Calculated properties

With PET-OMAD-S (machine-learned potential), we obtain for TaSiC2 in R3m an incompressibility of 205 GPa. With PBEsol, we obtain for monoclinic LaCuO$_{2}$ in C2/m (remark: doubtful: it relaxed to a cell whose proportions differ from the given one's by over 8%) an incompressibility of 110 GPa. When LaCuO2 (delafossite, rhombohedral, R-3m) is measured, the bulk modulus is 154 GPa (powder, high-pressure XRD). Calculations on trigonal TaMoCAs in P3m1 with PBEsol yield an incompressibility of 250 GPa. Calculations on cubic rubidium selenide (+1.2% biaxial strain parallel to (001)) with PBEsol yield an incompressibility of 14 GPa. With PBEsol, we obtain for wurtzite zinc telluride (at 4.5 gigapascals) an incompressibility of 70 GPa. Measurements on ZnTe (F-43m) at ambient pressure find a bulk modulus of 51 GPa. Calculations on tetragonal ordered InP$_{0.5}$As$_{0.5}$ in P$\bar{4}$m2 with PET-OMAD-S (machine-learned potential) yield an incompressibility of 59 GPa. With PBEsol, we obtain for zinc-blende aluminum phosphide in F$\bar{4}$3m an incompressibility of 87 GPa. In experiments on it, the bulk modulus is 95 GPa. Calculations on trigonal NiCuAl in P3m1 with PBEsol yield an incompressibility of 150 GPa.